DFT results

formula  space group  system  expt.  method  remark  result
ScGa2Al4P7  Imm2  -  -  PET-OMAD-S (machine-learned potential)  -  lowest optical phonon frequency at Γ (imaginary shown as negative) 28.12 cm-1
α-WLa2O6  -  (001) plane strained biaxially by -2.25%  -  DFT-PBEsol  -  strain energy per atom 9.955 meV per atom; average in-plane normal stress (+ tensile, − compressive) -4.818 GPa
SnHf2SSe5  P3m1  (0001) plane strained biaxially by -2%  -  MGGAC  -  calculated energy gap 0.9 eV
In2SnSe4  R-3m  R-3m configuration, 20% heteroatomic pairs  -  rev-vdW-DF2  -  N(E) within ~0.4 eV of E_F 0.272 states/eV per atom; ΔE relative to the R-3m ordered structure (40% unlike pairs) 2.001 meV per atom
CrSbBi  C2/m  -  -  optB88-vdW  doubtful: it includes the strain energy of another functional's geometry  enthalpy of formation 0.3 eV per atom
NbIrCoAl  P42/mmc  -  -  PET-OMat-S (machine-learned potential)  -  shear modulus (VRH average) 63.42 GPa; Young's modulus (Voigt–Reuss–Hill average) 171.3 GPa; elastic stiffness constant C11 313.1 GPa; elastic stiffness constant C12 126.0 GPa; elastic stiffness constant C13 156.1 GPa; elastic stiffness constant C33 228.2 GPa
SnCsSbBr6  P312  -  -  TM  doubtful  harmonic mean of the directional hole effective masses 7.521 m_0
corundum-type In2O3  R-3c  -1.5% uniaxial strain parallel to [1-100]  unstrained In2O3 (R-3c): volume 12.61 Å³/atom (diffraction)  PET-MAD-S 1.6+D3(BJ) (machine-learned potential)  -  volume per atom 13 Å^3/atom